[PBEsol] B7NP6 [I-4m2, No. 119], -1.5% biaxial strain in the (001) plane: V/N = 10.5 Å3/atom
[PBEsol] Fr3RbAg4 [Pmmm, No. 47]: V/N = 39.9 Å3/atom
[MACE-MPA-0 (machine-learned potential)] Sc5AsTe4 [Immm, No. 71]: V/N = 24.6 Å3/atom
[SevenNet-l3i5 (machine-learned potential)] NbRu5RhAl5 [I-4m2, No. 119]: V/N = 14.1 Å3/atom
[TM] HfPdAs [P-62m, No. 189]: V/N = 16.6 Å3/atom
[PBEsol] Mn3Ge [Pm-3m, No. 221]: V/N = 11.6 Å3/atom
[vdW-DF2] Ge3Bi6SbAs2 [C2/m]: V/N = 31.9 Å3/atom
[r2SCAN] rock-salt cadmium sulphide [Fm-3m, No. 225], +2.4% biaxial strain in the (111) plane: V/N = 20.9 Å3/atom; vs experiment: unstrained CdS (F-43m): volume 24.81 Å³/atom (diffraction)
[N12-SX] Na2InScSe4 [I-4, No. 82] (remark: doubtful: it relaxed to a cell whose proportions differ from the given one's by over 8%): V/N = 30.6 Å3/atom
[r2SCAN] Pt2Sn3 [P21/m, No. 11], +3% biaxial strain in the (010) plane: V/N = 23.2 Å3/atom; vs experiment: unstrained Pt2Sn3 (P63/mmc): volume 21.08 Å³/atom (diffraction)
[HSE06+D3] C2H8MgN2O4S2 [P21/c, No. 14], at 8 GPa: V/N = 9.2 Å3/atom
[PET-OMat-S (machine-learned potential)] Mg2ZrTaN4 [Cmmm, No. 65]: V/N = 10.8 Å3/atom
[HSE06] Hf2Pd2GaBi [P-4m2, No. 115]: V/N = 20.5 Å3/atom
[r2SCAN] HfZr5C6 [C2/m, No. 12], +1.5% biaxial strain in the (100) plane: V/N = 13.3 Å3/atom
[r²SCAN+rVV10] Cu2Se3 [Cmcm], +0.8% biaxial strain in the (010) plane: V/N = 21.4 Å3/atom
[r2SCAN] Sr2CuP2O8 [C2/m]: V/N = 14.2 Å3/atom
[PBEsol] Ba3Bi2P4 [C2/c, No. 15]: V/N = 31.3 Å3/atom
[PBEsol] Y5ScNi2Zn4 [C2/m, No. 12], +3% biaxial strain in the (001) plane: V/N = 20.8 Å3/atom
[WC] cubic calcium metasilicate perovskite, -0.75% biaxial strain in the (001) plane: V/N = 9.1 Å3/atom; vs experiment: unstrained CaSiO3 (P-1): volume 12.18 Å³/atom (diffraction)
[r²SCAN+D3(BJ)] ordered SiS1.5Se0.5 [P1, No. 1], Cm order: V/N = 25.2 Å3/atom
[r²SCAN+D3(BJ)] C4H5N3O5 [P-1, No. 2], +1.5% biaxial strain in the (001) plane: V/N = 9.5 Å3/atom; vs experiment: unstrained C4H5N3O5 (P-1): volume 9.84 Å³/atom (170 K, diffraction)
[MACE-MPA-0 (machine-learned potential)] Cu2CdGeS2Te2 [Ama2, No. 40], +2.4% biaxial strain in the (100) plane: V/N = 25.3 Å3/atom
[PBEsol] Ag2Mn2TiSe6 [P-31m]: V/N = 20.1 Å3/atom
[PBEsol] AgGaTe2 (silver gallium telluride) [I-42d, No. 122]: V/N = 29.8 Å3/atom; vs experiment: volume 29.51 Å³/atom (diffraction)